When Sc$_{2}$SbBi [P6$_{3}$/mmc] is calculated with vdW-DF3-opt1, the volume per atom is 25.6 A^3/atom.

We ran r²SCAN+D4 on CH4 [I-43m] (remark: doubtful: the pseudopotential, basis or grid may have caused an error) and found that its volume per atom is 8.9 A^3/atom.

We ran r²SCAN+D3(BJ)-ATM on TiGeO4 [Cmmm] and found that its volume per atom is 9.8 A^3/atom.

We ran HSE06 hybrid DFT on SnBa$_{2}$Ge [Amm2] (biaxially strained by +2.25% in the (001) plane) and found that its volume per atom is 37.6 A^3/atom.

We ran r2SCAN meta-GGA on Cu$_{3}$Hg$_{2}$ [C2/m] and found that its volume per atom is 15.4 A^3/atom.

We ran HSE06+D3(BJ) on orthorhombic CuGeO3 [Pmma] (-1% uniaxial strain along [010]) (remark: not the ground state) and found that its volume per atom is 11.7 A^3/atom. As measured, unstrained CuGeO3 (Pmma) has a volume of 11.95 Å³/atom (diffraction).

We ran PET-OMat-S (machine-learned potential) on FeBa$_{2}$H$_{6}$ [Fm$\bar{3}$m] and found that its volume per atom is 13.8 A^3/atom.

When Zr2PdZn [P4/mmm] is calculated with DFT (PBEsol), the volume per atom is 17.9 A^3/atom.

When Sn$_{3}$GeSi$_{6}$ [R3m] is calculated with r2SCAN meta-GGA, the volume per atom is 24.5 A^3/atom.

We ran PET-OMAD-S (machine-learned potential) on Zn$_{3}$MgSe$_{3}$Te [Amm2] (biaxially strained by -3% in the (001) plane) and found that its volume per atom is 24.1 A^3/atom.

When cotunnite-type ZrO2 [Pnma] is calculated with r2SCAN meta-GGA, the volume per atom is 10.1 A^3/atom. As measured, ZrO2 (P21/c) has a volume of 11.74 Å³/atom (diffraction).

We ran r2SCAN meta-GGA on HgCd$_{3}$Sb$_{4}$As$_{4}$ [R3m] (biaxially strained by +4.5% in the (0001) plane) and found that its volume per atom is 27.3 A^3/atom.

When Au$_{4}$Rb$_{6}$BrCl [I4/mmm] is calculated with BEEF-vdW, the volume per atom is 38.3 A^3/atom.

When IrGe$_{2}$ [Fm$\bar{3}$m] is calculated with MS0, the volume per atom is 17.0 A^3/atom.

When Al$_{5}$AsSb$_{4}$ [I$\bar{4}$m2] is calculated with PET-MAD-S 1.6 (machine-learned potential), the volume per atom is 28.2 A^3/atom.

We ran r2SCAN meta-GGA on InPt$_{2}$Sc [P6$_{3}$/mmc] and found that its volume per atom is 18.7 A^3/atom.

When Al$_{2}$RhTi [P4/mmm] is calculated with OFR2, the volume per atom is 14.6 A^3/atom.

When BiAgCs$_{2}$Cl$_{6}$ double perovskite is calculated with MACE-MPA-0 (machine-learned potential), the volume per atom is 33.3 A^3/atom. In the lab, it shows a volume of 31.43 Å³/atom (293 K, diffraction).

When MoTaV$_{2}$Si$_{4}$ [Pmm2] is calculated with TPSS, the volume per atom is 14.1 A^3/atom.

We ran HSE12s on Hf$_{5}$Si [R32] and found that its volume per atom is 21.0 A^3/atom.

When Ce$_{3}$Li$_{2}$NaS$_{6}$ [C2/m] is calculated with HSE06 hybrid DFT, the volume per atom is 23.4 A^3/atom.

When WTa$_{2}$N$_{3}$ [P$\bar{6}$2c] is calculated with r2SCAN meta-GGA, the volume per atom is 11.2 A^3/atom.

When Cu$_{2}$AgI$_{4}$ [I$\bar{4}$] is calculated with HSE06 hybrid DFT, the volume per atom is 33.2 A^3/atom.

When ZrTiAu8 [P4/m] is calculated with DFT (PBEsol), the volume per atom is 17.0 A^3/atom.